DFT-HSE06 gives NbWS₂Te₂ (space group No. 8) a calculated electronic band gap of 0.00 eV.
SevenNet-0 (machine-learned potential) gives CaSiTeO₆ (space group No. 188) (+1.5% uniaxial strain along [0001]) an atomic volume of 12.4 Å^3/atom.
DFT-PBEsol predicts that MgSr₅Se₄S₂ (space group No. 12) (remark: doubtful: the cell and its end members may not have kept one structure) has a mixing energy relative to Sr₅MgS₆ and Sr₅MgSe₆ in the C2/m structure of 7.146 meV/atom.
B1WC predicts that Mg₂Na₂Si₂O₇ (space group No. 162) has a calculated minimum vertical band gap of 5.694 eV.
EV93 gives Tl₂MoNaF₆ (space group No. 225) a calculated electronic band gap of 1.68 eV.
DFT-HSE06 predicts that Ag3As11 (space group Cm) has a shortest bond length from Ag to its first coordination sphere of 2.603 angstrom and a distance from silver to the furthest atom in its first coordination sphere of 2.751 angstrom.
DFT-r2SCAN predicts that NbLuO₄ (space group No. 13) has a formation energy per atom of -3.43 eV per atom.
HISS predicts that ilmenite-type NbLiO₃ (space group No. 148) (+3% shear strain between [1-100] and [11-20]) (remark: without LO-TO splitting) has a highest optical phonon frequency at Γ of 834 1/cm. In experiments on unstrained NbLiO3 (R-3), the highest zone-centre phonon is 738 cm⁻¹ (powder, Raman scattering).
PET-OMat-S (machine-learned potential) gives BaSr3Pd (space group Pm-3m) a speed of sound (longitudinal, polycrystalline) of 2.974 km/s, a transverse wave speed c_T in a polycrystalline solid of 1.649 km/s and a θ_D^el of 151.4 K.
DFT-PBEsol predicts that ordered MgS₀.₄Te₀.₆ (space group No. 119) (+5.4% shear strain between [110] and [001]) (remark: without LO-TO splitting) has a highest optical phonon frequency at Γ of 331 1/cm.
DFT-r2SCAN predicts that GaIn₅AsP₃Sb₂ (space group No. 1) has an atomic volume of 28.1 Å^3/atom.
DFT-r2SCAN predicts that VS (space group No. 8) (on the lattice of NbS) has a density of states N(E) averaged over approximately E_F ± 0.2 eV of 0.648 states/eV per atom, an avg. Fermi velocity v_F of 1.437 10⁵ m/s, a spin polarization near the Fermi level of 51.45 % and a largest atomic spin magnetic moment of 1.787 μB.
MACE-MPA-0 (machine-learned potential) gives Ag₂TeI₄ (space group No. 87) (-0.8% biaxial strain in the (100) plane) an atomic volume of 39.7 Å^3/atom.
DFT-r2SCAN gives SnBa₃O₄ (space group No. 139) a min. optical phonon freq. at Γ (imag. as negative) of -349.3 1/cm.
DFT-HSE06 gives Pb₂CaSrO₆ (space group No. 26) a calculated electronic band gap of 1.56 eV.
MACE-MPA-0+D3(BJ) (machine-learned potential) gives CdSnS3 (space group R-3) a formation energy per atom of -0.55 eV per atom.